Computed values

We ran PBEsol on hexagonal Hf₃Ti₃CuTe₂ in P6̄2m, hexagonal and found that its average volume per atom is 18.9 Å^3/atom. We ran r²SCAN on a (010)-oriented monoclinic BiAs₃Se₆ surface in P2₁/m, monoclinic (7.7 Å film) (remark: doubtful: it includes the strain energy of another functional's geometry) and found that its E_surf is 0.17 J/m^2. When Bi substituting for Si (6-fold site) in Pt2Si3 in P63/mmc (16.7% Bi) is calculated with PBEsol, the DOS within ~0.4 eV of EF is 0.379 states/eV per atom. When S substituting for N (site 5 of 6) in Sc2GaAl3N6 in P3m1 (1 in 24) is calculated with PBEsol, the energy of substitution is 2.49 eV. We ran SG4 on an antimony-on-germanium substitution (site 4 of 4) in monoclinic Ge₄SSe₃ in P2₁, monoclinic (1 in 16) and found that its calculated largest gap near EF is 0.605 eV and its calculated electronic gap between occupied and empty levels is 0.000 eV. Measurements on GeS0.25Se0.75 (alloy, Pnma) find a band gap of 1.27 eV (nanostructure, diffuse reflectance). When the (110) surface of Cs2KNiF6 in Fm-3m (6.3 Å film) is calculated with r²SCAN, the maximum atom-resolved spin moment is 0.876 Bohr magnetons. We ran rVV10 on a two-dimensional crystal of monoclinic In₂SSe₂ in C2/m, monoclinic (1 layer) and found that its directionally averaged hole effective mass (harmonic mean) is 0.352 m_e. When a (100)-oriented orthorhombic NbWMo₂ surface in Immm, orthorhombic (9.5 Å film) is calculated with optB86b-vdW, the DOS within ~0.2 eV of EF is 0.989 states/eV per atom.